ScInN2 (P3m1), 4 + 4 superlattice by r2SCAN meta-GGA => mean electron effective mass 0.22 m_e
ordered MoS₀.₅Se₁.₅ (P3m1) by RPBE => mean electron effective mass 0.57 m_e
AlBNAs (P3m1) by RPBE => mean electron effective mass 0.26 m_e
InGaAl₂As₃Sb (P2₁), 2 + 2 superlattice by DFT (PBE) => mean electron effective mass 0.07 m_e
In2GaAlAs2P2 (Pmm2), 1 + 1 superlattice by PBE+D3 => mean electron effective mass 0.08 m_e
Cs₂PtC₂ (P-3m1) by rSCAN => mean electron effective mass 0.33 m_e
CsLaHfZrO6 (Cm), 1 + 1 superlattice by r2SCAN meta-GGA (remark: doubtful) => mean electron effective mass 0.72 m_e
BaSrHf2O6 (Fm-3m) by DFT (PBE) => mean electron effective mass 0.48 m_e
cubic SrTiO₃ by r2SCAN meta-GGA => mean electron effective mass 0.60 m_e; vs observed: electron mass = 1.8 mₑ (roughly, a density-of-states mass, at light doping, below 9 K, from the electronic specific heat, on Nb-doped single crystals)
TlPbI₃ (Cmcm) by r2SCAN meta-GGA => mean electron effective mass 0.37 m_e
YScO₃ (P-3m1), 2 + 2 superlattice by DFT (PBE) => mean electron effective mass 1.04 m_e